Computed values

crystal & symmetry & experiment & method & result \\
\hline
lanthanum oxybromide (LaOBr) & P4/nmm, tetragonal & band gap 5.35 eV (powder, diffuse reflectance), optical gap 5.35 eV (powder, diffuse reflectance edge) & HSE06 & calculated minimum vertical gap between the valence and conduction bands 5.30 eV; calculated band gap with SOC 5.13 eV; calculated lowest direct bandgap including spin-orbit interaction 5.13 eV \\
NaIn2UI6 & R3 & - & HSE06 & calculated minimum vertical gap between the valence and conduction bands 2.95 eV \\
PuCuKBr$_{5}$ & C2/c, monoclinic & - & HSE06 & calculated minimum vertical gap between the valence and conduction bands 2.71 eV \\
AmNi$_{4}$O$_{8}$ & C2/m, monoclinic & - & r²SCAN+U & calculated minimum vertical gap between the valence and conduction bands 0.51 eV; calculated band gap with SOC 0.39 eV \\
SnGe$_{2}$Te$_{2}$Se & Cmc2$_{1}$, orthorhombic & - & HSE06 & calculated minimum vertical gap between the valence and conduction bands 1.01 eV; calculated band gap with SOC 0.79 eV; calculated lowest direct bandgap including spin-orbit interaction 0.95 eV \\
CuAg$_{2}$F$_{4}$ & C2/m, monoclinic & - & HSE06 & calculated minimum vertical gap between the valence and conduction bands 2.58 eV \\
Hg$_{3}$S$_{2}$ & Fdd2, orthorhombic & - & HSE06 & calculated minimum vertical gap between the valence and conduction bands 2.04 eV; calculated band gap with SOC 1.98 eV; calculated lowest direct bandgap including spin-orbit interaction 1.98 eV \\
AmLi$_{7}$O$_{6}$ & R3, rhombohedral & - & HSE06 & calculated minimum vertical gap between the valence and conduction bands 2.98 eV \\
TlRhC$_{2}$O$_{6}$ & R$\bar{3}$, rhombohedral & - & HSE06 & calculated minimum vertical gap between the valence and conduction bands 3.60 eV; calculated band gap with SOC 3.58 eV; calculated lowest direct bandgap including spin-orbit interaction 3.61 eV \\
Ba5PuN4H2 & Amm2 & - & r²SCAN & calculated minimum vertical gap between the valence and conduction bands 1.30 eV; calculated band gap with SOC 1.04 eV \\
AlMnCoO$_{4}$ & P4$_{1}$22, tetragonal & - & r²SCAN+U & calculated minimum vertical gap between the valence and conduction bands 0.60 eV \\
selenium dioxide (SeO$_{2}$) & Cc, monoclinic & - & r²SCAN+rVV10 & calculated minimum vertical gap between the valence and conduction bands 3.68 eV \\
BaFe2Si2O7 & P21/c & - & HSE06 & calculated minimum vertical gap between the valence and conduction bands 3.42 eV \\
Al$_{2}$Cs$_{3}$F$_{9}$ & P6$_{3}$/mmc, hexagonal & - & HSE06 & calculated minimum vertical gap between the valence and conduction bands 9.36 eV; calculated band gap with SOC 9.20 eV \\
HfPtSr$_{2}$O$_{6}$ & C2/m, monoclinic & - & HSE06 & calculated minimum vertical gap between the valence and conduction bands 3.57 eV; calculated band gap with SOC 3.44 eV; calculated lowest direct bandgap including spin-orbit interaction 3.51 eV \\
MgBi$_{2}$Ra$_{3}$O$_{9}$ & P$\bar{3}$m1, trigonal & - & HSE06 & calculated minimum vertical gap between the valence and conduction bands 0.47 eV; calculated band gap with SOC 0.37 eV; calculated lowest direct bandgap including spin-orbit interaction 0.37 eV \\